[r2SCAN+D3(BJ)] AgCuS₄O₁₀ [No. 2] (remark: doubtful: it relaxed to a cell whose proportions differ from the given one's by over 8%): volume per atom = 15.0 A^3/atom
[HISS] Hg₄ZnTe₅ [No. 160]: volume per atom = 33.3 A^3/atom
[MACE-MPA-0 (machine-learned potential)] Ga₂PdLaSi [No. 107]: volume per atom = 19.7 A^3/atom
[PBEsol] PbAg₂GeCl₆ [No. 146]: volume per atom = 25.7 A^3/atom
[HSEsol] RuCuNiPt [No. 47]: volume per atom = 12.4 A^3/atom
[SCAN+rVV10] LuScS2Cl2 [Pmm2]: volume per atom = 24.0 A^3/atom
[PBEsol+D3(BJ)] In₃B₂P₃As₂ [No. 44]: volume per atom = 19.9 A^3/atom
[HSE06] AlPtSr₂ [No. 160], uniaxially strained by +2% along [112̄0]: volume per atom = 34.5 A^3/atom
[LDA] Zn₄MgS₃Se₂ [No. 160]: volume per atom = 20.6 A^3/atom
[LDA] AlB₅N₆ [No. 146]: volume per atom = 6.5 A^3/atom
[SCAN+rVV10] AlInN2 [P-4m2]: volume per atom = 12.7 A^3/atom
[HSE06] LiInAs [P-3m1]: volume per atom = 22.7 A^3/atom
[r²SCAN] Ga₃P₂N [No. 156]: volume per atom = 17.2 A^3/atom
[PBEsol] CaSr₂BN₃ [No. 123]: volume per atom = 16.1 A^3/atom
[SCAN+rVV10] LuFrSe₂ [No. 166], +1.6% (101̄0) biaxial strain: volume per atom = 31.9 A^3/atom
[PBEsol] RbPBr₆ [No. 12]: volume per atom = 33.5 A^3/atom
[r²SCAN] bismuth antimonide (BiSb) [No. 160]: volume per atom = 34.2 A^3/atom
[rVV10] ZrSeTe [C2/m], +0.8% uniaxial strain along [100]: volume per atom = 29.1 A^3/atom
[HSE06] SnAs₃ [No. 25]: volume per atom = 22.9 A^3/atom
[PET-OMAD-S (machine-learned potential)] AgCu₃LuMg [No. 160]: volume per atom = 15.8 A^3/atom
[HSE06] L12 TiNi3 [Pm-3m]: volume per atom = 11.3 A^3/atom; vs experiment: TiNi3 (P63/mmc): volume = 11.67 Å³/atom (diffraction)
[PET-MAD-S 1.6 (machine-learned potential)] Ag2ZnGeSeTe3 [Cm]: volume per atom = 29.1 A^3/atom
[BEEF-vdW] hcp Pb [P63/mmc], started as C2/m: volume per atom = 33.0 A^3/atom; vs experiment: volume = 29.31 Å³/atom (diffraction)
[LDA] PdTi₅ [No. 65]: volume per atom = 15.5 A^3/atom